Simulation summary

## Sn₂PbSi in R3m
PET-OMAD-S (machine-learned potential) results
formation energy: 0.23 eV per atom

## Cr3B4 in Immm
MS2 results
density of states within about 0.2 eV of the Fermi level: 0.556 states/eV per atom

## Al₂CS in R3m, -1.2% (0001) biaxial strain
DFT (PBE) results
static dielectric constant: 11.1

## HfMoCN in P3m1, +3% (0001) biaxial strain
DFT (PBEsol) results
volume: 11.2 Å³ per atom

## Al₂AsSb in R3m
MACE-MPA-0 (machine-learned potential) results
shear modulus (Hill average): 27.75 GPa
Young's modulus (Hill average): 72.22 GPa
elastic constant C11: 102.0 GPa
elastic constant C12: 39.61 GPa
elastic constant C13: 37.24 GPa
elastic constant C33: 112.9 GPa

## 3R-CuInO₂
AM05 results
bulk modulus: 127 GPa

## NaOH in Pbcm
r2SCAN+D4 results
volume: 9.3 Å³ per atom
experimental value: NaOH (P21/m): volume 10.98 Å³/atom (diffraction)

## PtCu5 in C2/m, +1% uniaxial strain along [001]
r2SCAN meta-GGA results
density of states within about 0.2 eV of the Fermi level: 0.297 states/eV per atom
energy relative to the unstrained cell: 0.422 meV/atom
uniaxial stress, positive in tension: 1.183 GPa

## NaAuTe in P6₃/mmc, +0.5% uniaxial strain parallel to [0001]
vdW-DF results
energy relative to the unstrained cell: 0.082 meV/atom
uniaxial stress, positive in tension: 0.186 GPa

## Cd3Mg3S5Se in P3m1
DFT (PBEsol) results
density: 3.710 g/cm³
mean distance to the nearest neighbour: 2.479 Å
lattice constant a: 4.100 Å
lattice constant c: 19.96 Å
mean distance from the Mg site to its 4 nearest neighbours: 2.482 Å

## Ga₃AsSb₂ in I-4m2, +2.4% uniaxial strain parallel to [001]
DFT (PBEsol) results
mean transverse strain: -0.720 %

## BaSrHfZrO₆ in F-43m, +2% (001) biaxial strain
r2SCAN meta-GGA results
density: 6.621 g/cm³
mean distance to the nearest neighbour: 2.256 Å
shortest distance from Sr to its first shell of neighbours: 2.956 Å
longest distance from Sr to its first shell of neighbours: 2.999 Å
strain normal to the (001) plane: -0.915 %

## stannite Cu₂MnSnS₄, -1.5% (100) biaxial strain
DFT (PBE) results
lattice constant c: 10.73 Å
density: 4.351 g/cm³
mean distance to the nearest neighbour: 2.339 Å
shortest distance from Cu to its first shell of neighbours: 2.309 Å
longest distance from Cu to its first shell of neighbours: 2.317 Å
strain normal to the (100) plane: 1.996 %
experimental value: unstrained Cu2MnSnS4 (I-42m): a = 5.52, c = 10.812 Å (295 K, powder XRD); unstrained Cu2MnSnS4 (tetragonal, I-42m): density 4.38 g/cm³

## ScTaO₄ in P2₁
DFT (PBEsol) results
lowest optical phonon at the zone centre (negative if imaginary): 120.8 cm⁻¹

## Pb₃ZrTi₂O₉ in P4mm, -1% (001) biaxial strain
DFT (PBEsol) results
mean electron effective mass: 0.81 electron masses

## ZnSnO₃ in C2/m, -3% uniaxial strain parallel to [001]
DFT-LDA results
lattice constant a: 12.86 Å
lattice constant b: 3.221 Å
lattice constant c: 5.805 Å
density: 6.570 g/cm³
mean distance to the nearest neighbour: 1.938 Å
shortest distance from Zn to its first shell of neighbours: 1.893 Å